Calculated properties

Task: estimate the PBE0@PBE result for ordered Ge1.5Si1.5N4 [No. 146] (biaxially strained by -4.5% in the (0001) plane).
Answer: calculated band gap 5.58 eV

Experiment gives unstrained BaPb3 (R-3m) a band gap of 0 eV (a metal, no gap).
Task: estimate the SCAN result for BaPb3 [R-3m] (+2.25% shear strain between [0001] and [11-20]).
Answer: calculated band gap 0.00 eV

Q: What does WC give for Cd6S3Se2Te [No. 123] (P = 8 GPa)?
A: The calculated band gap is 0.00 eV.

Q: What does HSE06@PBE give for MgLu2O4 [No. 139]?
A: The calculated band gap is 5.20 eV.

Task: estimate the rSCAN result for ZrPd5 [No. 216].
Answer: calculated band gap 0.00 eV

Q: What does DFT (PBE) give for ScGaAl2O6 [R3] (+1% uniaxial strain along [0001])?
A: The calculated band gap is 4.71 eV.

When Cd0.5Zn0.5Se (alloy, F-43m) is measured, the band gap is 2.1 eV (experimental value quoted from Adachi's 2009 compilation).
Task: estimate the PBE0@PBE result for ordered Cd0.5Zn0.5Se [No. 115].
Answer: calculated band gap 2.46 eV

Task: estimate the PW91 result for FeAs4 [C2/c].
Answer: calculated band gap 0.20 eV

Q: What does AM05 give for Ir3Ga [No. 221]?
A: The calculated band gap is 0.00 eV.

Task: estimate the PBE0@PBE result for InGa2BN4 [No. 156] (P = 4 GPa).
Answer: calculated band gap 2.78 eV

Task: estimate the r2SCAN meta-GGA result for skutterudite iridium triantimonide.
Answer: calculated band gap 0.36 eV

Q: What does GW (G0W0 from PBE) give for Mg3PAs [No. 25] (biaxially strained by -3% in the (010) plane)?
A: The calculated band gap is 1.58 eV.

Task: estimate the DFT (PBE) result for a 2D form of ordered W0.25Mo0.75Se3.
Answer: calculated band gap 0.00 eV

Task: estimate the vdW-DF-cx result for Cd2PCl [No. 160] (biaxially strained by +1.6% in the (0001) plane).
Answer: calculated band gap 0.00 eV

Q: What does DFT-LDA give for Ta2NbVO10 [No. 25]?
A: The calculated band gap is 0.84 eV.

Task: estimate the PBE0@PBE result for HfWO5 [No. 31] ((010)-plane biaxial strain: +1%, cell clamped out of plane).
Answer: calculated band gap 2.99 eV